First-principles data

With PBEsol, we obtain for fluorite hafnium dioxide an E − E(Pa-3) of -91.10 meV atom⁻¹.

With PBEsol, we obtain for ilmenite-type magnesium metagermanate (at 6 GPa) a lattice constant a of 4.918 Å, a c of 13.57 Å, a ρ of 5.081 g cm⁻³, an avg. NN distance rNN of 1.885 Å, a shortest Ge–neighbor distance in the first coordination shell of 1.857 Å and a distance from Ge to its farthest first-shell neighbor of 1.948 Å. Experiment gives MgGeO3 (R-3) at ambient pressure a = 4.937, c = 13.741 Å (298 K, X-ray powder diffraction). Experiment gives MgGeO3 (ilmenite, R-3) at ambient pressure a density of 4.97 g/cm³.

Calculations on Ag3AuI4 [P3m1, No. 156] with r2SCAN+rVV10 yield a calculated smallest valence-to-conduction band gap at the same k-point of 1.308 eV.

With r2SCAN, we obtain for nickel monoxide [P4_2/mmc, No. 131] (-1% uniaxial strain along [100]) a frequency of the lowest Γ-point optical mode (negative values denote imaginary frequencies) of 225.1 cm^-1.

Calculations on CSiO4 [F222, No. 22] with SevenNet-0+D3(BJ) (machine-learned potential) yield a frequency of the lowest Γ-point optical mode (negative values denote imaginary frequencies) of -141.4 cm^-1.

Calculations on TiO2 [Fd-3m] (-2.4% uniaxial strain along [001]) with GW (G₀W₀@PBE) yield a calculated smallest valence-to-conduction band gap at the same k-point of 5.330 eV. When unstrained TiO2 (anatase, I41/amd) is measured, the smallest direct gap is 3.5 eV.

Calculations on Mn3Sn [P6_3/mmc, No. 194] (spins alternating (0001) planes) with LAK yield a net spin moment of 0.00 μB per atom.

With PBEsol, we obtain for a sheet of ordered InSe0.5S0.5 a calculated smallest valence-to-conduction band gap at the same k-point of 1.839 eV.